| Compound | Space group | System | experiment | Method | Remark | Result |
|---|---|---|---|---|---|---|
| zircon-type hafnium silicate | - | - | Young's modulus 297 GPa (powder, nanoindentation) | PBEsol | - | Hill shear modulus 111.0 GPa; E_VRH 287.7 GPa; elastic constant C11 441.3 GPa; elastic constant C12 73.32 GPa; elastic constant C13 152.9 GPa; elastic constant C33 491.8 GPa |
| CaCuPtSi2 | I-4m2 | +2.4% biaxial strain in the (001) plane, other dimensions held | - | PBEsol | without LO-TO splitting | highest optical phonon frequency at Γ 369 cm^-1 |
| NaAgHgSiSeTe3 | No. 1 | - | - | PET-OMAD-S (machine-learned potential) | - | heat of formation -0.25 eV atom⁻¹ |
| CsRbLi4Br6 | No. 12 | - | - | r²SCAN | - | frequency of the lowest Γ-point optical mode (negative values denote imaginary frequencies) -41.57 cm^-1; orientationally averaged electronic relative permittivity ε_r,∞ 2.804; static refractive index n(0) averaged over directions 1.675 |